Compound & Space group & Case & experiment & Functional & Remark & top zone-centre optical mode [cm^-1] \\
\hline
L12 Al3Ti & - & -0.5% [110] uniaxial strain & - & vdW-DF3-opt1 & without LO-TO splitting & 352 \\
LiPZn & P63mc & - & LiPZn (F-43m): highest zone-centre phonon = 363 cm⁻¹ (Raman scattering) & PET-OMat-S (machine-learned potential) & without LO-TO splitting & 321 \\
As4BeCdSi2 & I-4 & -2.25% [001] uniaxial strain, lateral dimensions fixed & - & GGA-PBEsol & without LO-TO splitting & 488 \\
Cu2MgSeSiTe3 & Cm & - & - & r²SCAN & without LO-TO splitting & 368 \\
S2Ta & R-3m & -1.6% [1-100] uniaxial strain & unstrained S2Ta (2H, P63/mmc): highest zone-centre phonon = 400 cm⁻¹ (Raman spectroscopy) & rVV10 & without LO-TO splitting & 363 \\
Cs2H6Sn & Fm-3m & - & - & GGA-PBEsol & without LO-TO splitting & 1520 \\
MoNb4V & P-3m1 & - & - & MACE-MPA-0 (machine-learned potential) & without LO-TO splitting & 227 \\
Ga3InNAs3 & Amm2 & - & - & r²SCAN & without LO-TO splitting & 452 \\
1T-TiS2 & P-3m1 & +2.4% shear strain between [1-100] and [11-20] & - & GFN1-xTB (tight binding) & without LO-TO splitting & 312 \\
S3SeTiW & P3m1 & - & - & rVV10 & without LO-TO splitting & 384 \\
WFe5 & P-62m & - & - & GGA-PBEsol & without LO-TO splitting & 303 \\
Ta2MoPt & Fm-3m & - & - & HSE & without LO-TO splitting & 224 \\
GePTe3 & R-3 & +3% biaxial strain in the (0001) plane & - & rVV10 & without LO-TO splitting & 264 \\
CdCl6CsY & P312 & - & - & PET-OMAD-S+D3(BJ) (machine-learned potential) & without LO-TO splitting & 265 \\
Pd2Pt & Cmcm & -3% [001] uniaxial strain & - & EAM (force field) & without LO-TO splitting & 212 \\
Hf2OTi2 & P-3m1 & - & - & r²SCAN & without LO-TO splitting & 451 \\
LuNbO4 & I41/amd & at 6 GPa & - & r²SCAN & without LO-TO splitting & 951 \\
Cd5STe4 & R3m & +1.6% uniaxial strain along [1-100], other dimensions held & - & GGA-PBEsol & without LO-TO splitting & 262 \\
AlIrLiZr & F-43m & at the lattice parameters of ZrIrCuAl & - & r²SCAN & without LO-TO splitting & 424 \\
Cu3Ni2Zn & P6/mmm & - & - & HSE & without LO-TO splitting & 376 \\
PdPt2Te3Se3 & R3 & - & - & rVV10 & without LO-TO splitting & 183 \\
AgAlLaY & F-43m & - & - & MACE-MPA-0 (machine-learned potential) & without LO-TO splitting & 186 \\
C3SSe2Y6 & C2/m & 1.5 GPa & - & GGA-PBEsol & without LO-TO splitting & 462 \\
BaCdAl & I4/mmm & - & - & GGA-PBEsol & without LO-TO splitting & 226 \\